Relaxed structures from a DFT study of interstitial Ru in PbSe (Fm-3m)

They can include metastable forms and reference structures, such as a clean host or a free molecule. Learned potentials proposed many of the starting structures, and made any amorphous part.

A periodic cell (Pb27RuSe27, charge -1, atomic moments summing to 1 μB), relaxed in r2SCAN+rVV10 with forces of up to 0.14 eV/Å left:
55
Lattice="9.2109 0 -9.2109 0 9.2109 -9.2109 9.2109 9.2109 0" pbc="T T T"
Se 9.217 9.099 -15.357
Pb 6.162 9.188 -15.318
Se 12.355 12.264 -15.344
Se 15.364 15.327 -15.325
Pb 18.412 15.35 -15.345
Ru 10.489 10.992 -14.005
Se 12.201 9.324 -12.356
Se 9.194 6.073 -12.251
Pb 12.22 6.196 -12.332
Se 6.033 9.204 -12.271
Pb 15.344 9.225 -12.262
Pb 12.273 12.413 -12.294
Pb 15.307 15.371 -12.313
Se 12.265 15.504 -12.295
Pb 9.122 9.227 -12.211
Se 9.22 12.31 -12.164
Se 15.437 12.28 -12.235
Se 9.277 3.054 -9.261
Se 3.077 9.187 -9.317
Pb 15.274 12.272 -9.28
Se 6.157 6.141 -9.181
Se 12.308 6.131 -9.226
Pb 9.193 6.164 -9.249
Pb 15.332 6.152 -9.222
Pb 0.026 9.189 -9.174
Pb 6.159 9.2 -9.192
Pb 12.294 9.208 -9.21
Se 15.356 9.21 -9.19
Se 6.175 12.282 -9.158
Pb 9.159 12.25 -9.217
Se 9.223 15.325 -9.186
Pb 12.235 15.358 -9.25
Se 9.226 9.171 -9.068
Se 12.315 12.259 -9.132
Pb 8.934 3.249 -6.393
Se 3.089 6.05 -6.15
Pb 12.241 6.131 -6.18
Se 12.34 9.127 -6.22
Pb 3.099 9.205 -6.209
Pb 6.097 12.243 -6.173
Pb 12.211 12.255 -6.171
Se 6.058 3.056 -6.07
Se 9.218 6.147 -6.118
Pb 6.084 6.159 -6.149
Se 6.243 9.17 -6.113
Pb 9.226 9.228 -6.102
Se 9.22 12.24 -6.1
Pb 3.038 0.08 -3.096
Pb 6.084 3.085 -3.087
Pb 9.158 6.157 -3.093
Pb 9.175 12.28 -3.111
Se 3.11 3.192 -3.025
Se 6.119 6.15 -3.03
Se 9.136 9.157 -3
Pb 3.044 3.079 -0.058

A periodic cell (Pb27RuSe27, charge -1, atomic moments summing to 0.9 μB), relaxed in r2SCAN+rVV10 with forces of up to 0.20 eV/Å left:
55
Lattice="9.2109 0 -9.2109 0 9.2109 -9.2109 9.2109 9.2109 0" pbc="T T T"
Pb 15.318 15.337 -18.386
Se 9.255 9.199 -15.373
Pb 9.287 12.282 -15.393
Se 12.297 12.322 -15.408
Pb 6.232 9.166 -15.342
Se 15.389 15.349 -15.338
Pb 12.347 15.35 -15.279
Se 9.27 12.261 -12.429
Se 9.231 6.134 -12.299
Se 6.179 9.196 -12.292
Pb 9.281 9.153 -12.315
Se 12.317 9.167 -12.268
Pb 6.176 12.254 -12.268
Pb 12.328 12.257 -12.347
Se 15.399 12.251 -12.291
Se 12.309 15.311 -12.264
Pb 9.274 15.377 -12.31
Pb 6.164 6.111 -12.224
Pb 12.316 6.134 -12.192
Pb 3.114 9.124 -12.194
Pb 8.956 12.186 -9.537
Se 12.516 11.998 -9.42
Se 9.2 9.17 -9.251
Se 9.127 15.48 -9.26
Pb 6.236 3.033 -9.205
Se 9.281 3.093 -9.207
Se 6.142 6.091 -9.206
Pb 9.187 6.107 -9.214
Se 12.284 6.072 -9.185
Se 3.069 9.119 -9.184
Pb 6.109 9.104 -9.179
Pb 0.026 9.21 -9.221
Se 15.364 9.164 -9.222
Pb 3.085 12.164 -9.204
Se 6.053 12.221 -9.187
Pb 12.269 9.089 -9.135
Pb 12.078 15.08 -8.957
Ru 10.877 12.684 -7.776
Se 6.318 3.048 -6.163
Pb 0.098 6.104 -6.173
Se 9.243 6.203 -6.151
Pb 9.333 9.266 -6.187
Pb 6.233 6.169 -6.139
Pb 3.148 9.231 -6.107
Se 6.199 9.196 -6.144
Se 12.348 9.2 -6.107
Pb 6.138 12.281 -6.142
Se 3.142 6.291 -6.024
Se 9.135 12.296 -6.034
Pb 3.431 3.036 -5.852
Se 6.171 6.1 -3.077
Se 9.24 9.197 -3.105
Se 3.075 3.013 -2.957
Pb 0.043 3.061 -3.027
Pb 6.188 9.178 -3.042

A periodic cell (Pb27RuSe27, charge +1, atomic moments summing to 2.5 μB), relaxed in r2SCAN+rVV10 with forces of up to 0.13 eV/Å left:
55
Lattice="9.2109 0 -9.2109 0 9.2109 -9.2109 9.2109 9.2109 0" pbc="T T T"
Pb 15.381 15.373 -18.407
Se 9.228 9.205 -15.356
Se 12.254 12.188 -15.364
Se 15.319 15.362 -15.393
Pb 9.218 12.274 -15.326
Pb 15.354 12.291 -15.324
Ru 14.027 16.623 -13.56
Se 9.277 6.149 -12.32
Pb 9.229 9.238 -12.28
Se 12.249 9.239 -12.256
Se 6.111 9.264 -12.302
Pb 6.156 12.313 -12.263
Se 9.193 12.29 -12.298
Pb 12.303 12.285 -12.261
Se 15.337 12.256 -12.285
Se 12.217 15.339 -12.291
Pb 9.219 15.366 -12.244
Pb 6.445 5.921 -11.98
Se 12.241 6.141 -9.274
Se 15.328 9.226 -9.278
Pb 9.212 0.014 -9.197
Pb 6.149 3.06 -9.166
Se 9.183 3.072 -9.225
Pb 3.082 6.133 -9.178
Pb 9.261 6.144 -9.151
Se 3.056 9.201 -9.185
Pb 6.136 9.24 -9.189
Se 9.197 9.206 -9.216
Pb 12.27 9.224 -9.205
Pb 3.088 12.272 -9.187
Se 6.112 12.296 -9.223
Pb 9.22 12.286 -9.198
Se 12.255 12.276 -9.227
Se 9.171 15.358 -9.239
Se 6.093 6.15 -9.138
Pb 6.203 0.144 -6.266
Pb 12.157 6.032 -6.253
Se 3.023 6.052 -6.168
Se 9.128 6.145 -6.17
Se 6.151 9.25 -6.163
Se 9.181 12.279 -6.157
Se 6.109 3.142 -6.148
Pb 0.032 6.137 -6.127
Pb 6.139 6.174 -6.079
Se 12.332 9.076 -6.075
Pb 3.065 9.187 -6.132
Pb 9.199 9.227 -6.145
Pb 12.28 12.254 -6.137
Pb 0.038 3.061 -3.054
Se 3.057 3.136 -3.087
Pb 3.128 6.171 -3.058
Se 6.127 6.154 -3.074
Pb 6.131 9.197 -3.071
Se 9.131 9.222 -3.082
Pb 2.931 0.144 -2.994

A periodic cell (Pb64RuSe64, charge +1, atomic moments summing to 2.5 μB), relaxed in r2SCAN+rVV10:
129
Lattice="-12.2813 0 12.2813 0 12.2813 12.2813 -12.2813 12.2813 0" pbc="T T T"
Pb -6.078 3.072 3.131
Se -3.054 3.067 3.074
Pb -9.204 6.14 3.083
Se -6.136 6.138 3.073
Pb -12.267 9.226 3.1
Se -9.203 9.209 3.074
Pb -6.13 9.209 3.079
Pb -15.335 12.27 3.09
Se -12.266 12.28 3.077
Pb -9.19 12.279 3.088
Pb -3.078 3.061 6.132
Pb -15.342 9.204 6.149
Se -6.13 9.209 6.148
Pb -12.264 12.25 6.133
Se -12.276 15.341 6.098
Pb -9.199 3.072 6.209
Se -6.135 3.068 6.155
Pb -12.264 6.128 6.162
Se -9.195 6.136 6.152
Pb -6.127 6.147 6.151
Se -3.052 6.131 6.158
Se -12.268 9.198 6.152
Pb -9.193 9.211 6.15
Pb -3.059 9.204 6.15
Pb -18.401 12.271 6.155
Se -15.339 12.273 6.152
Se -9.2 12.282 6.154
Pb -6.127 12.28 6.156
Pb -12.267 18.415 6.16
Pb -12.415 15.246 9.076
Se -9.222 3.084 9.231
Pb -15.329 6.128 9.227
Se -12.262 6.124 9.228
Se -6.11 6.137 9.219
Pb -9.197 6.152 9.211
Pb -18.392 9.227 9.223
Se -15.34 9.199 9.223
Pb -12.269 9.189 9.223
Se -9.202 9.207 9.219
Pb -6.132 9.209 9.212
Se -3.06 9.197 9.223
Se -12.273 12.249 9.219
Pb -21.486 12.304 9.231
Se -18.415 12.281 9.224
Pb -15.359 12.25 9.227
Pb -9.202 12.28 9.228
Se -6.133 12.283 9.223
Pb -3.059 12.272 9.213
Se -15.394 15.341 9.215
Se -9.208 15.35 9.19
Pb -18.437 15.353 9.235
Pb -6.129 15.353 9.227
Pb -15.331 18.415 9.223
Pb -12.275 21.473 9.216
Se -12.209 18.349 9.282
Ru -10.551 16.695 10.954
Pb -15.281 3.071 12.291
Se -12.26 3.082 12.271
Pb -18.406 6.14 12.286
Se -15.338 6.134 12.296
Se -9.215 6.132 12.276
Pb -6.151 6.133 12.284
Pb -12.279 6.151 12.293
Pb -21.49 9.229 12.282
Se -18.416 9.209 12.287
Pb -15.34 9.209 12.298
Se -12.272 9.204 12.29
Pb -9.203 9.162 12.288
Se -6.138 9.206 12.288
Pb -3.083 9.231 12.293
Se -9.198 12.232 12.294
Pb -6.082 12.234 12.291
Pb -24.541 12.303 12.286
Se -21.484 12.294 12.288
Pb -18.402 12.278 12.301
Se -15.338 12.28 12.291
Pb -12.263 12.277 12.29
Se -3.058 12.283 12.29
Pb -21.462 15.344 12.31
Se -12.306 15.343 12.288
Se -6.077 15.344 12.292
Se -18.419 15.354 12.286
Pb -15.348 15.356 12.289
Se -15.391 18.424 12.298
Se -9.201 18.451 12.287
Se -12.282 21.537 12.291
Pb -12.412 18.561 12.386
Pb -8.958 15.119 12.531
Pb -9.206 6.133 15.34
Pb -24.536 15.353 15.336
Pb -15.339 6.147 15.364
Se -12.272 6.137 15.38
Se -15.342 9.208 15.361
Pb -12.278 9.208 15.359
Se -9.203 9.206 15.352
Pb -9.2 12.235 15.409
Se -18.41 12.285 15.362
Pb -15.334 12.279 15.363
Se -12.268 12.282 15.359
Se -6.13 12.282 15.36
Pb -18.397 15.347 15.374
Se -15.338 15.348 15.36
Se -9.199 15.343 15.414
Se -21.486 15.354 15.355
Pb -12.262 15.351 15.362
Se -18.419 18.417 15.353
Pb -15.362 18.415 15.385
Se -12.278 18.418 15.384
Pb -18.403 21.489 15.369
Se -15.341 21.486 15.361
Se -12.269 9.197 18.432
Pb -9.198 9.232 18.409
Se -15.341 12.275 18.431
Pb -12.277 12.272 18.432
Se -9.201 12.284 18.434
Se -18.412 15.35 18.433
Pb -15.336 15.337 18.436
Se -12.267 15.342 18.431
Pb -21.483 15.359 18.426
Se -21.474 18.426 18.38
Pb -18.387 18.416 18.41
Se -15.333 18.41 18.439
Se -18.411 21.488 18.431
Pb -21.388 18.559 21.363
Se -12.27 12.253 21.502
Se -15.343 15.342 21.505
Pb -12.283 15.338 21.489
Se -18.387 18.419 21.494
Se -21.482 21.539 21.49

A periodic cell (Pb27RuSe27, charge +3, atomic moments summing to 0.8 μB), relaxed in r2SCAN+rVV10 with forces of up to 0.12 eV/Å left:
55
Lattice="9.2109 0 -9.2109 0 9.2109 -9.2109 9.2109 9.2109 0" pbc="T T T"
Pb 15.336 15.319 -18.395
Pb 12.483 12.486 -18.206
Pb 18.164 18.191 -18.099
Pb 9.188 6.127 -15.296
Se 9.171 9.233 -15.306
Se 12.207 12.234 -15.286
Pb 15.33 12.275 -15.288
Pb 12.265 15.316 -15.29
Se 15.311 15.34 -15.35
Pb 15.295 18.398 -15.29
Pb 18.277 12.486 -12.464
Pb 12.4 18.219 -12.434
Se 9.166 6.309 -12.282
Se 12.293 9.05 -12.292
Se 6.173 9.204 -12.263
Pb 12.281 12.235 -12.268
Se 15.228 12.242 -12.284
Se 9.057 12.426 -12.332
Se 12.215 15.191 -12.266
Pb 15.313 15.33 -12.253
Pb 9.17 9.242 -12.226
Se 9.149 3.154 -9.339
Se 3.126 9.152 -9.282
Pb 6.142 3.073 -9.172
Pb 3.084 6.106 -9.178
Se 6.123 6.142 -9.213
Pb 9.205 6.172 -9.213
Se 12.252 6.159 -9.201
Pb 6.139 9.201 -9.197
Pb 12.263 9.213 -9.18
Se 15.389 9.201 -9.182
Se 9.245 9.28 -9.172
Se 6.13 12.264 -9.242
Pb 9.241 12.308 -9.199
Se 9.184 15.43 -9.201
Se 12.238 12.253 -9.105
Se 9.155 12.298 -6.254
Se 6.094 3.042 -6.17
Se 9.18 6.183 -6.161
Se 12.254 9.182 -6.201
Pb 3.073 3.049 -6.101
Pb 9.169 3.111 -6.118
Se 3.025 6.115 -6.139
Pb 6.124 6.137 -6.116
Pb 3.072 9.158 -6.091
Se 6.122 9.21 -6.132
Pb 9.193 9.232 -6.146
Pb 6.104 3.079 -3.066
Se 6.083 6.127 -3.058
Pb 9.168 6.185 -3.079
Pb 6.109 9.174 -3.074
Pb 3.05 6.081 -3.045
Se 9.304 9.503 -2.895
Se 2.812 2.77 -2.807
Ru 1.404 1.395 -1.075

A periodic cell (Pb64RuSe64, charge +3, atomic moments summing to 0.8 μB), relaxed in r2SCAN+rVV10:
129
Lattice="-12.2813 0 12.2813 0 12.2813 12.2813 -12.2813 12.2813 0" pbc="T T T"
Ru -10.825 10.678 1.951
Se -9.133 9.146 2.929
Se -12.357 12.362 2.942
Pb -6.131 3.075 3.075
Se -3.062 3.075 3.055
Se -6.144 6.145 3.061
Pb -3.076 6.141 3.072
Se -6.147 3.065 6.133
Pb -3.076 3.083 6.135
Se -9.219 6.143 6.132
Pb -6.138 6.135 6.14
Pb -0.013 6.142 6.146
Se -3.072 6.155 6.133
Pb -9.194 9.192 6.148
Se -6.145 9.21 6.117
Pb -3.08 9.208 6.147
Se -15.358 12.287 6.106
Pb -12.303 12.31 6.144
Se -12.282 15.361 6.12
Pb -9.199 3.073 6.151
Pb -12.283 6.103 6.204
Pb -15.402 9.218 6.201
Se -12.287 9.225 6.16
Pb -18.417 12.295 6.152
Se -9.234 12.27 6.182
Pb -6.115 12.278 6.19
Pb -9.216 15.384 6.197
Se -9.226 3.045 9.211
Pb -6.149 3.067 9.207
Pb -9.196 6.119 9.205
Se -6.146 6.133 9.203
Se -12.285 6.177 9.207
Pb -3.076 6.152 9.205
Se -15.326 9.228 9.215
Se -9.199 9.19 9.171
Pb -6.126 9.186 9.195
Se -3.045 9.225 9.214
Se -18.464 12.271 9.21
Pb -15.382 12.312 9.193
Se -12.316 12.304 9.164
Se -6.179 12.27 9.205
Pb -3.119 12.291 9.171
Se -9.228 15.327 9.21
Se -15.363 15.363 9.197
Pb -12.31 15.38 9.195
Pb -9.214 18.377 9.179
Se -12.284 18.457 9.207
Pb -12.28 9.226 9.269
Pb -9.22 12.275 9.25
Pb -9.181 9.188 12.247
Pb -12.321 12.326 12.234
Pb -15.373 15.376 12.249
Pb -9.23 3.063 12.282
Se -12.29 3.173 12.26
Se -9.218 6.069 12.283
Pb -6.132 6.122 12.255
Se -15.355 6.158 12.279
Pb -12.288 6.181 12.276
Se -18.317 9.204 12.256
Pb -15.325 9.22 12.278
Se -6.068 9.202 12.272
Pb -3.058 9.232 12.28
Se -12.218 9.275 12.281
Se -9.292 12.23 12.296
Pb -18.449 12.265 12.279
Se -15.456 12.295 12.266
Pb -6.181 12.278 12.276
Se -3.184 12.29 12.254
Se -18.442 15.333 12.282
Pb -9.218 15.325 12.279
Se -6.155 15.341 12.281
Se -12.292 15.428 12.272
Se -9.223 18.34 12.275
Pb -12.274 18.444 12.278
Pb -6.116 18.384 12.277
Se -15.349 18.45 12.281
Se -12.074 21.683 12.449
Se -21.747 12.069 12.503
Pb -12.279 3.15 15.329
Se -12.273 6.201 15.34
Pb -18.354 9.213 15.323
Se -15.297 9.23 15.344
Se -9.162 9.185 15.292
Pb -6.176 9.205 15.341
Se -18.451 12.28 15.347
Se -12.309 12.319 15.288
Pb -9.189 12.3 15.347
Se -6.19 12.269 15.344
Pb -3.124 12.289 15.327
Pb -12.282 15.31 15.343
Se -9.214 15.31 15.346
Pb -18.376 15.392 15.345
Se -15.345 15.362 15.335
Se -18.426 18.426 15.342
Pb -15.402 18.381 15.346
Pb -9.207 18.368 15.346
Pb -9.199 6.167 15.351
Pb -12.291 9.212 15.352
Pb -15.322 12.3 15.35
Se -21.492 15.329 15.352
Se -12.288 18.486 15.357
Se -15.275 21.499 15.366
Pb -21.299 12.477 15.582
Pb -12.483 21.284 15.629
Pb -9.2 9.199 18.39
Se -15.375 12.288 18.389
Pb -12.299 12.306 18.389
Se -18.431 15.346 18.412
Pb -15.371 15.37 18.43
Se -12.283 15.372 18.393
Se -21.5 18.413 18.403
Pb -18.414 18.405 18.436
Se -15.354 18.434 18.413
Se -18.419 21.492 18.39
Se -12.275 9.231 18.463
Se -9.234 12.271 18.48
Pb -12.253 9.247 21.44
Se -12.312 12.306 21.373
Pb -12.294 15.404 21.45
Se -21.471 21.474 21.374
Pb -18.382 21.487 21.446
Pb -9.247 12.256 21.461
Pb -18.422 15.358 21.484
Se -15.363 15.363 21.481
Se -18.431 18.418 21.488
Pb -15.373 18.418 21.485
Pb -12.466 12.476 24.348
Pb -21.303 21.327 24.346
Pb -15.395 15.393 24.552

A periodic cell (Pb64RuSe64, charge +3, atomic moments summing to 0.8 μB), relaxed in r2SCAN+rVV10:
129
Lattice="-12.2813 0 12.2813 0 12.2813 12.2813 -12.2813 12.2813 0" pbc="T T T"
Pb -3.035 3.067 0.051
Pb -9.206 9.252 0.055
Pb -0.059 3.081 3.046
Se -6.126 6.164 2.994
Pb -3.066 0.004 3.071
Pb -6.139 3.086 3.115
Se -3.069 3.093 3.11
Pb -9.198 6.156 3.104
Pb -12.293 9.233 3.066
Se -9.201 9.218 3.082
Se -12.272 12.296 3.085
Pb -9.469 15.168 5.96
Pb -6.135 0.04 6.15
Pb -3.123 3.088 6.15
Pb -12.247 6.163 6.133
Se -9.143 6.186 6.094
Pb -6.105 6.186 6.112
Se -3.019 6.174 6.125
Pb -9.206 9.188 6.137
Pb -15.315 9.267 6.143
Se -6.136 9.295 6.146
Se -6.152 3.138 6.222
Se -12.256 9.23 6.152
Se -15.347 12.32 6.157
Pb -12.342 12.255 6.15
Se -9.212 12.336 6.15
Se -12.324 15.368 6.167
Se -6.142 6.088 9.148
Pb -9.206 0.04 9.225
Pb -12.251 3.049 9.238
Se -12.326 6.126 9.209
Pb -9.211 6.146 9.229
Pb -3.122 6.138 9.21
Se -15.348 9.183 9.213
Pb -12.288 9.214 9.23
Se -9.2 9.153 9.21
Pb -6.134 9.182 9.216
Se -3.067 9.185 9.213
Pb -0.062 9.248 9.218
Se -18.417 12.211 9.224
Pb -9.195 12.211 9.219
Se -6.124 12.195 9.22
Pb -3.033 12.238 9.224
Pb -15.339 12.261 9.239
Se -12.265 12.276 9.219
Se -15.313 15.337 9.244
Pb -12.29 15.325 9.243
Se -12.307 18.409 9.218
Se -9.153 3.034 9.261
Pb -18.379 15.32 9.257
Se -9.092 15.265 9.306
Pb -5.927 15.174 9.406
Pb -9.478 18.62 9.405
Se -9.206 6.125 12.232
Se -9.224 18.416 12.211
Se -12.252 3.068 12.312
Pb -9.213 3.054 12.256
Se -15.357 6.134 12.254
Pb -12.29 6.149 12.292
Pb -6.136 6.139 12.255
Se -18.422 9.191 12.277
Pb -15.346 9.208 12.287
Se -12.274 9.201 12.288
Pb -9.213 9.213 12.296
Se -6.139 9.202 12.283
Pb -6.134 12.249 12.325
Se -21.48 12.276 12.286
Pb -18.394 12.265 12.304
Se -15.341 12.277 12.295
Pb -12.278 12.273 12.294
Se -9.199 12.281 12.282
Se -3.063 12.277 12.292
Pb -15.338 15.331 12.314
Se -12.251 15.349 12.296
Pb -9.186 15.347 12.349
Se -15.356 18.413 12.255
Pb -12.341 18.419 12.33
Pb -6.138 18.408 12.268
Pb -15.345 21.501 12.3
Se -12.273 21.485 12.287
Pb -12.293 24.547 12.304
Se -18.412 15.345 12.383
Se -6.115 15.35 12.398
Se -18.392 18.442 15.247
Pb -9.182 6.147 15.294
Pb -15.334 6.177 15.333
Pb -18.395 9.242 15.344
Pb -6.135 9.259 15.325
Pb -21.488 12.246 15.314
Pb -15.307 18.438 15.311
Se -12.254 6.15 15.36
Se -15.342 9.23 15.356
Pb -12.278 9.226 15.354
Se -9.2 9.215 15.364
Se -18.423 12.315 15.374
Pb -15.348 12.296 15.361
Se -12.275 12.296 15.366
Pb -9.216 12.281 15.351
Se -6.14 12.306 15.368
Pb -12.297 15.349 15.354
Se -21.495 15.363 15.414
Pb -18.422 15.381 15.383
Se -15.355 15.373 15.397
Se -9.207 15.373 15.418
Se -12.244 18.431 15.353
Se -15.347 21.508 15.359
Pb -18.205 18.608 18.237
Se -21.323 18.498 18.346
Pb -12.288 6.174 18.405
Pb -15.341 9.247 18.409
Se -12.267 9.22 18.434
Pb -9.195 9.276 18.428
Pb -18.42 12.308 18.442
Se -15.351 12.321 18.438
Pb -12.291 12.288 18.418
Se -9.203 12.335 18.436
Pb -9.206 15.347 18.415
Se -15.226 18.453 18.402
Se -18.407 21.594 18.431
Pb -15.317 15.392 18.462
Se -12.336 15.372 18.453
Se -18.627 15.567 18.666
Ru -20.38 16.904 20.005
Se -18.606 18.228 21.269
Se -12.256 12.264 21.501
Se -15.235 15.334 21.525
Pb -15.305 18.395 21.464
Se -21.495 21.432 21.504
Pb -18.416 21.481 21.484

A periodic cell (Pb27RuSe27, charge +4, net moment 2 μB), relaxed in HSE06:
55
Lattice="9.2109 0 -9.2109 0 9.2109 -9.2109 9.2109 9.2109 0" pbc="T T T"
Se 12.192 12.583 -15.466
Se 9.174 9.229 -15.34
Se 15.105 15.096 -15.095
Ru 13.832 13.321 -13.827
Se 12.571 15.095 -12.545
Se 9.365 6.128 -12.304
Pb 9.234 9.156 -12.302
Se 12.361 9.164 -12.327
Se 9.354 12.288 -12.295
Pb 9.237 15.37 -12.265
Se 6.208 9.407 -12.239
Se 15.474 12.58 -12.183
Pb 6.333 6.398 -12.113
Pb 12.115 11.963 -12.118
Se 12.33 6.114 -9.35
Pb 12.265 9.141 -9.274
Se 3.105 9.225 -9.272
Se 12.313 12.278 -9.345
Se 9.232 3.072 -9.212
Pb 9.214 6.138 -9.225
Pb 6.14 9.153 -9.21
Se 9.236 9.203 -9.208
Pb 9.218 12.248 -9.225
Se 9.234 15.322 -9.209
Pb 6.174 15.364 -9.208
Pb 12.256 15.357 -9.249
Pb 6.165 3.044 -9.149
Se 6.14 6.122 -9.085
Se 15.364 9.232 -9.145
Se 6.149 12.281 -9.093
Se 2.964 6.23 -6.267
Pb 12.101 6.385 -6.34
Pb 2.98 9.169 -6.253
Pb 6.329 11.961 -6.329
Pb 9.136 3.041 -6.173
Pb 6.13 6.132 -6.15
Pb 9.171 9.142 -6.176
Se 12.264 9.398 -6.183
Pb 12.283 12.285 -6.161
Pb 9.194 15.361 -6.186
Se 6.061 3.016 -6.056
Se 9.09 6.12 -6.115
Se 6.118 9.163 -6.087
Pb 15.298 9.193 -6.13
Se 9.099 12.283 -6.133
Se 3.18 3.016 -3.172
Pb 0.084 3.05 -3.067
Pb 6.151 3.085 -3.085
Pb 3.085 6.136 -3.1
Se 9.3 9.237 -3.08
Pb 12.316 9.195 -3.145
Se 6.283 6.238 -2.957
Pb 6.217 9.178 -3.015
Pb 3.055 3.038 -0.099
Pb 9.203 9.178 -0.025

A periodic cell (Pb27RuSe27, charge +3, net moment 1 μB), relaxed in HSE06:
55
Lattice="9.2109 0 -9.2109 0 9.2109 -9.2109 9.2109 9.2109 0" pbc="T T T"
Se 12.169 12.536 -15.487
Se 9.178 9.214 -15.337
Se 15.121 15.131 -15.102
Ru 13.834 13.351 -13.824
Se 12.56 15.131 -12.53
Se 9.372 6.135 -12.3
Pb 9.232 9.157 -12.305
Se 12.365 9.183 -12.324
Se 9.373 12.281 -12.281
Pb 9.236 15.363 -12.269
Se 6.214 9.396 -12.233
Se 15.496 12.542 -12.16
Pb 6.322 6.355 -12.124
Pb 12.14 11.998 -12.147
Se 12.328 6.124 -9.356
Se 12.302 12.272 -9.364
Pb 12.261 9.143 -9.277
Se 3.108 9.21 -9.269
Pb 12.256 15.346 -9.255
Pb 6.144 3.05 -9.175
Se 9.234 3.072 -9.211
Pb 9.213 6.106 -9.227
Pb 6.136 9.154 -9.211
Se 9.241 9.195 -9.205
Pb 9.22 12.239 -9.223
Se 9.235 15.329 -9.209
Pb 6.171 15.356 -9.207
Se 6.144 6.13 -9.076
Se 15.369 9.216 -9.142
Se 6.162 12.275 -9.073
Se 2.968 6.233 -6.264
Pb 12.108 6.335 -6.332
Pb 2.982 9.193 -6.253
Pb 6.299 11.997 -6.303
Pb 9.167 3.047 -6.153
Pb 9.168 9.144 -6.181
Se 12.262 9.381 -6.183
Pb 9.189 15.351 -6.187
Pb 3.092 3.075 -6.142
Pb 6.115 6.119 -6.138
Se 9.086 6.128 -6.117
Se 6.12 9.183 -6.083
Pb 15.289 9.198 -6.13
Se 9.08 12.276 -6.144
Se 6.053 3.032 -6.048
Se 3.187 3.032 -3.181
Pb 12.316 9.2 -3.154
Pb 0.057 3.053 -3.089
Pb 6.129 3.087 -3.106
Pb 3.096 6.122 -3.116
Se 9.304 9.22 -3.076
Se 6.281 6.247 -2.957
Pb 6.209 9.204 -3.023
Pb 3.076 3.044 -0.069
Pb 9.201 9.194 -0.03

A periodic cell (Pb27RuSe27, charge +2, net moment 2 μB), relaxed in HSE06:
55
Lattice="9.2109 0 -9.2109 0 9.2109 -9.2109 9.2109 9.2109 0" pbc="T T T"
Se 12.345 12.374 -15.405
Se 9.235 9.196 -15.318
Se 15.135 15.04 -15.087
Ru 13.575 13.579 -13.549
Se 9.326 6.162 -12.261
Pb 9.172 9.187 -12.324
Se 12.328 9.33 -12.259
Se 15.426 12.419 -12.283
Se 12.366 15.463 -12.296
Pb 6.304 6.336 -12.162
Se 6.199 9.347 -12.247
Se 9.301 12.293 -12.236
Pb 12.035 12.063 -12.047
Se 12.335 6.159 -9.282
Se 12.304 12.293 -9.28
Pb 12.243 15.371 -9.272
Se 9.247 3.081 -9.187
Pb 9.178 6.128 -9.218
Se 3.119 9.233 -9.207
Pb 6.103 9.199 -9.24
Se 9.25 9.209 -9.176
Pb 12.236 9.172 -9.233
Se 15.394 9.212 -9.172
Se 6.18 12.281 -9.249
Pb 9.165 12.262 -9.198
Pb 15.356 12.251 -9.226
Se 9.259 15.347 -9.193
Se 6.174 6.123 -9.125
Pb 12.139 6.277 -6.334
Pb 6.24 12.086 -6.309
Pb 9.185 3.024 -6.188
Pb 6.127 6.093 -6.176
Se 2.996 6.181 -6.151
Pb 3.013 9.205 -6.213
Pb 9.15 9.163 -6.185
Pb 15.301 9.181 -6.175
Pb 9.209 15.327 -6.174
Se 6.174 2.938 -6.137
Se 9.155 6.113 -6.102
Se 6.159 9.07 -6.1
Se 12.31 9.299 -6.145
Se 9.273 12.271 -6.125
Pb 12.251 12.286 -6.147
Pb 6.101 3.108 -3.11
Se 3.149 3.181 -3.131
Pb 3.084 6.153 -3.132
Pb 9.227 6.173 -3.074
Pb 6.146 9.236 -3.095
Pb 12.267 9.223 -3.144
Pb 9.206 12.306 -3.123
Se 6.203 6.225 -2.968
Se 9.268 9.236 -3.045
Pb 3.067 3.086 -0.042
Pb 6.134 6.146 -0.044
Pb 9.179 9.204 -0.04

A periodic cell (Pb27RuSe27, charge +1, net moment 3 μB), relaxed in HSE06:
55
Lattice="9.2109 0 -9.2109 0 9.2109 -9.2109 9.2109 9.2109 0" pbc="T T T"
Se 9.252 9.199 -15.316
Se 12.369 12.269 -15.342
Se 15.348 15.242 -15.277
Ru 13.643 13.835 -13.671
Pb 9.169 9.213 -12.328
Se 15.37 12.342 -12.301
Pb 18.38 12.288 -12.326
Se 9.268 6.165 -12.244
Pb 6.303 6.316 -12.164
Se 12.318 9.199 -12.239
Se 6.188 9.274 -12.25
Se 9.209 12.297 -12.246
Se 12.289 15.456 -12.212
Pb 12.083 12.082 -12.12
Pb 15.329 12.264 -9.264
Se 9.25 3.075 -9.181
Pb 12.251 3.068 -9.23
Se 6.186 6.131 -9.167
Pb 9.182 6.129 -9.232
Se 12.327 6.156 -9.213
Se 3.116 9.221 -9.175
Pb 6.096 9.209 -9.248
Se 9.255 9.212 -9.173
Pb 12.239 9.193 -9.238
Se 15.401 9.203 -9.183
Se 6.185 12.273 -9.244
Pb 9.17 12.264 -9.236
Se 12.324 12.287 -9.178
Pb 12.25 15.345 -9.243
Se 9.249 15.351 -9.18
Pb 12.128 6.27 -6.319
Pb 6.222 12.143 -6.305
Pb 9.186 3.037 -6.185
Pb 6.099 6.102 -6.158
Pb 3.033 9.199 -6.184
Pb 9.165 9.188 -6.189
Pb 15.321 9.177 -6.196
Pb 9.163 15.326 -6.179
Se 6.196 3.01 -6.14
Se 3.098 6.135 -6.098
Se 9.216 6.131 -6.105
Se 6.188 9.126 -6.118
Se 12.324 9.224 -6.116
Se 9.288 12.268 -6.116
Pb 12.26 12.288 -6.146
Se 3.103 3.113 -3.061
Pb 6.085 3.107 -3.135
Pb 3.082 6.121 -3.126
Pb 9.206 6.151 -3.092
Pb 6.118 9.234 -3.118
Pb 12.238 9.232 -3.117
Se 6.158 6.183 -3.037
Se 9.244 9.231 -3.032
Pb 6.134 6.142 -0.026
Pb 9.178 9.205 -0.044
